According to PBE, Cl5 I1 K2 Re1 in I4mm (remark: doubtful) has a hole effective mass (harmonic mean over directions) of 1.810 mₑ and a maximum local spin moment of 2.198 μB. According to PBEsol, RbOs2O6 in I41/amd has an a-axis length of 7.175 Å and a unit-cell edge length c of 10.15 Å. According to r2SCAN, the (11-20) surface plane of CuPt-ordered In$_{0.5}$Ga$_{0.5}$Sb in R3m (6.8 Å film) has a mean nearest-neighbour (NN) spacing of 2.700 Å, a film thickness t from the outermost nuclear positions of 5.191 Å and a minimum interatomic distance of 2.641 Å. At the MACE-MPA-0 (machine-learned potential) level, Cs3Rb3O2Br2 in Fmmm (remark: doubtful: the cell and its end members may not have kept one structure) shows a mixing enthalpy with respect to Pm-3m Rb$_3$OBr and Pm-3m Cs$_3$OBr of 4.950 meV per atom. At the MACE-MPA-0 (machine-learned potential) level, In1 N3 Sc1 Y1 in Pmmm shows a volume of 13 A^3/atom. According to PET-MAD-S 1.6 (machine-learned potential), a neutral Si vacancy (site 2 of 4) in PbSi4C5 in R3m (30-atom cell, from the pure elements) has an E$_f$ of 0.6 eV. According to r2SCAN, S1 Se2 Te1 Zn4 in P-42m has an a-axis length of 5.703 Å, a unit-cell edge length c of 5.724 Å, a mass density of 5.165 g/cm3, a mean nearest-neighbour (NN) spacing of 2.427 Å and a mean nearest-neighbour (NN) distance of zinc for a coordination number of 4 of 2.475 Å. According to PBEsol, Al2 In2 K3 Na1 in P-4m2 has a volume of 27 A^3/atom. At the PBEsol level, the (110) surface of CuZnO2 in Pmma (7.8 Å film) shows a mean nearest-neighbour (NN) spacing of 1.911 Å, a film thickness t from the outermost nuclear positions of 4.794 Å and a minimum interatomic distance of 1.838 Å. At the r2SCAN level, a Co-on-Mg substitution (4-fold site) in Al1 I1 Mg2 N2 in I-4m2 (1 in 10) shows an a-axis length of 3.894 Å, a unit-cell edge length c of 11.52 Å, an average distance from the impurity site to the 4 nearest atoms of 2.055 Å and an atomic volume change ΔΩ/Ω$_0$ of -0.371 %. At the r²SCAN+rVV10 level, a two-dimensional crystal of Bi1 S1 Sb1 Te2 shows a formation energy from the elements of -0.2 eV/atom. According to rev-vdW-DF2, a sheet of PbSeO3 in P21/m (2 layers) has a CBM depth below vacuum of 2.9 eV. According to PBEsol, the (001) surface plane of Hf2 N3 Nb1 in Cmcm (8.9 Å film) has an electronic DOS in a window of about ±0.2 eV centered on the Fermi energy of 0.393 states/eV per atom. At the HSE03 level, rock salt calcium sulfide in Fm-3m shows a calculated band-gap energy of 3.1 eV. Experimentally, it has a band gap of 4.41 eV. According to HSE03, the (111) surface plane of diamond-cubic germanium in Fd-3m (10.0 Å film, hydrogen-capped) has a CBM depth below vacuum of 3.9 eV. At the PBE level, a slab model of the (11-20) surface of Cu1 Ti1 (about 8 Å thick, with Nb for the outermost Ti) shows an electronic DOS in a window of about ±0.2 eV centered on the Fermi energy of 1.070 states/eV per atom. According to PBEsol, C1 Ge5 Si6 in C2 has a volume of 19 A^3/atom. At the PBEsol level, the (010) surface plane of Pd1 Si2 Ti1 in P2$_1$/m (3.5 Å film) shows a mean nearest-neighbour (NN) spacing of 2.455 Å, a film thickness t from the outermost nuclear positions of 2.180 Å and a minimum interatomic distance of 2.316 Å. According to r²SCAN+D3(BJ), B4N3P in R-3m has a formation energy from the elements of -0.8 eV/atom. At the PET-MAD-S 1.6+D3(BJ) (machine-learned potential) level, Al4 As6 Ga1 In1 in P3m1 shows an incompressibility of 68 GPa. At the PBE level, N2 O1 Si1 Ti1 in P2$_1$ shows a mass density of 2.769 g/cm3, a mean nearest-neighbour (NN) spacing of 1.722 Å, an a-axis length of 5.623 Å, a unit-cell edge length b of 5.069 Å, a unit-cell edge length c of 5.691 Å and an angle between the a and c axes of the conventional cell of 117.5 °. At the r2SCAN level, O10 Ta3 V1 in Pm shows an a-axis length of 3.896 Å, a unit-cell edge length b of 3.791 Å, a unit-cell edge length c of 12.72 Å and an angle between the a and c axes of the conventional cell of 90.50 °. According to PBE+U, Hg1 K1 Ni1 O4 Rb3 in Amm2 (remark: doubtful: it includes the strain energy of another functional's geometry) has a mixing enthalpy with respect to Amm2 KRb$_3$Ni$_2$O$_4$ and Amm2 KRb$_3$Hg$_2$O$_4$ of -0.236 meV per atom. According to PBE, the (101) surface plane of La1 Mn2 Si2 in I4/mmm (3.8 Å film) has a magnetic moment of 1.2 μB/atom. According to r²SCAN+D3(BJ), a two-dimensional crystal of ordered InTe$_{0.5}$Se$_{0.5}$ (remark: doubtful) has a CBM depth below vacuum of 4.1 eV. According to PET-MAD-S 1.6 (machine-learned potential), a sheet of HfNbS4 has an ω$_{max}$(Γ) of the simulation cell of 365.8 1/cm. At the r2SCAN level, InGaAl6As8 in P1 (remark: doubtful: it includes the strain energy of another functional's geometry) shows a mixing enthalpy with respect to Cc GaAl$_3$As$_4$ and Cc InAl$_3$As$_4$ of 1.822 meV per atom. At the PBEsol level, As3 Ga2 In3 P2 in R3m shows a Hill-averaged shear modulus G$_H$ of 33.63 GPa, a Young's modulus (Voigt–Reuss–Hill average) of 85.92 GPa, a C$_{11}$ of 114.5 GPa, a C$_{12}$ of 41.47 GPa, a C$_{13}$ of 35.12 GPa and a C$_{33}$ of 127.0 GPa. At the r2SCAN level, Ge3 N8 Si1 Sn2 in Pm shows a ⟨ε$_∞$⟩ of 5.195 and a mean long-wavelength refractive index of 2.279. According to PBE+D3(BJ), magnesium metastannate (MgSnO$_3$) in R32 has a volume of 12 A^3/atom. According to HSE06, the (11-20) surface plane of Al4 As1 Ga1 P4 in R3m (5.8 Å film) has a calculated lowest direct band-gap energy E$_{dir}$ of 1.134 eV. At the SevenNet-0 (machine-learned potential) level, InTe in I4/mcm shows a volume of 34 A^3/atom. When InTe (Fm-3m) is measured, the volume is 29.22 Å³/atom (diffraction).